- L12 Fe3Pt (Pm-3m), (111) surface, 6.4 Å film: PW91 calculated bandgap energy 0.00 eV
- TaWC2 (Pmm2), neutral Ta vacancy, 32-atom cell, from the pure elements: r2SCAN+rVV10 (remark: doubtful: it includes the strain energy of another functional's geometry) formation energy 5.24 eV
- β-HgS (F-43m), neutral Hg interstitial, 32-atom cell, Hg-rich: r2SCAN+D3(BJ) (remark: doubtful: it includes the strain energy of another functional's geometry) formation energy 2.74 eV
- Pt$_{4}$S$_{7}$Se, nanosheet: PBEsol (remark: doubtful) ionization energy 6.45 eV
- Li2Mg (Cmcm), (100) surface, 7.3 Å film: PBEsol electron work function 3.35 eV
- cubic In$_{3}$La (Pm$\bar{3}$m), (111) facet, t$_{film}$ = 8.3 Å: PBE electron work function 3.56 eV
- trigonal SSeTa (P3m1): LDA (remark: doubtful) D(E) averaged from about 0.4 eV below to about 0.4 eV above E$_{F}$ 0.646 states/eV per atom
- Mo2Se3Te (P-3m1), Sb substituting for Te, 1 in 6: PBE+D3(BJ) (remark: doubtful) cell spin magnetic moment 0.375 μB, highest spin magnetic moment among all atomic sites 0.061 μB
- monoclinic Hg$_{2}$S$_{2}$TeZn (Cm): HSE06+D3(BJ) calculated width of the largest electronic gap close to E$_{F}$ 0.788 eV, calculated energy separation between the highest filled and lowest empty states 0.788 eV
- triclinic GeN$_{4}$O$_{2}$Si$_{2}$Ti (P1): PBEsol (remark: doubtful) hole effective mass m$_{h}$* harmonically averaged over directions 3.198 mₑ
- tetragonal FeNi$_{3}$ (I4/mmm), (100) facet, t$_{film}$ = 7.0 Å: PBEsol D(E) averaged from about 0.2 eV below to about 0.2 eV above E$_{F}$ 1.103 states/eV per atom, spin polarization around the Fermi energy -68.72 %, highest spin magnetic moment among all atomic sites 2.973 μB
- orthorhombic zinc monoantimonide (Pbca), (001) facet, t$_{film}$ = 4.0 Å: r2SCAN ionization energy 4.61 eV
- rhombohedral strontium nitride chloride (Sr$_{2}$NCl) (R$\bar{3}$m), neutral strontium vacancy (VSr), referenced to the elemental phases, 28 atoms per supercell, biaxial ε$_{∥}$ = +1% in (0001): PBE (remark: doubtful: it includes the strain energy of another functional's geometry) formation energy 3.88 eV
- tetragonal Al$_{5}$CoNi$_{4}$ (P4/m): PBE lattice parameter a 6.467 Å, c 2.873 Å, density ρ 5.922 g cm⁻³, nearest-neighbor distance averaged over all atoms 2.490 Å, shortest interatomic distance 2.484 Å
- AlSb (F-43m), (110) surface, 17.4 Å film: RPBE+D3 conduction band minimum below the vacuum level 4.08 eV [experimental value: electron affinity 3.65 eV (single crystal, (110) face, photoelectric threshold minus gap)]
- ThCu2Si2 (P4/nmm), (100) surface, 6.1 Å film: r2SCAN surface formation energy 1.56 J m-2
- Ta2O5 (C2/m), Sn substituting for Ta, 12.5% Sn: HSE06@PBE calculated energy separation between the highest filled and lowest empty states 2.968 eV, cell spin magnetic moment 1 μB, highest spin magnetic moment among all atomic sites 0.318 μB
- CsRbO2 (Imm2), neutral O interstitial, 32-atom cell: PBEsol maximum atomic displacement in the host lattice 0.823 Å
- titanium dioxide(B) (C2/m): MACE-MPA-0+D3(BJ) (machine-learned potential) formation energy per atom -3.22 eV atom⁻¹ [experimental value: TiO2 (P42/mnm): formation enthalpy -943.9 kJ/mol (298 K, CODATA review of thermochemical data)]
- LaRu2Si2 (I4/mmm), neutral Ru vacancy, 25-atom cell, from the pure elements: rSCAN (remark: doubtful: it includes the strain energy of another functional's geometry) formation energy 2.68 eV
- tetragonal Ag$_{4}$InLa$_{2}$Mg (P4/mmm): SCAN D(E) averaged from about 0.4 eV below to about 0.4 eV above E$_{F}$ 0.575 states/eV per atom
- tetragonal NiPtSi$_{2}$ (P4mm), gold atom occupying a platinum lattice site (AuPt), 12.5% Au doping: PBEsol D(E) averaged from about 0.4 eV below to about 0.4 eV above E$_{F}$ 0.304 states/eV per atom
- cubic AsK$_{2}$O$_{6}$Ta (Fm$\bar{3}$m): PBE compression modulus 173 GPa
- SrSi2, (001) film, about 8 Å thick, with Ga for the outermost Si: HSE06 calculated bandgap energy 0.00 eV
- maslovite (BiPtTe), tungsten atom occupying a bismuth lattice site (WBi), 25% W doping: r2SCAN D(E) averaged from about 0.4 eV below to about 0.4 eV above E$_{F}$ 0.620 states/eV per atom
- orthorhombic N$_{2}$NbTa (Imm2), (010) facet, t$_{film}$ = 7.2 Å: PBE surface formation energy 3.19 J m-2
- Ta2CuAl (Pmmm), neutral O interstitial, 32-atom cell: PBE D(E) averaged from about 0.4 eV below to about 0.4 eV above E$_{F}$ 0.495 states/eV per atom
- cubic AlCoCu (F$\bar{4}$3m), (110) facet, t$_{film}$ = 9.7 Å: PBEsol total magnetic moment per atom 0.11 Bohr magnetons per atom
- norsethite BaC$_{2}$MgO$_{6}$ (R$\bar{3}$m): LDA (remark: doubtful: it includes the strain energy of another functional's geometry) formation energy per atom -2.49 eV atom⁻¹ [experimental value: formation enthalpy -2.437 eV/atom (powder, 298.15 K, temperature dependence of the solubility product)]
- tetragonal P$_{2}$Sc$_{3}$ (P4/m), arsenic atom occupying a phosphorus lattice site (AsP) (8-fold site), 12.5% As doping: r2SCAN D(E) averaged from about 0.4 eV below to about 0.4 eV above E$_{F}$ 0.777 states/eV per atom
- cubic potassium sulfide (K$_{2}$S) (Fm$\bar{3}$m), (111) facet, t$_{film}$ = 8.6 Å: PBE ionization energy 3.20 eV
- cubic AgCl$_{4}$Cs$_{3}$ (Pm$\bar{3}$m): PBEsol (remark: doubtful) hole effective mass m$_{h}$* harmonically averaged over directions 1.332 mₑ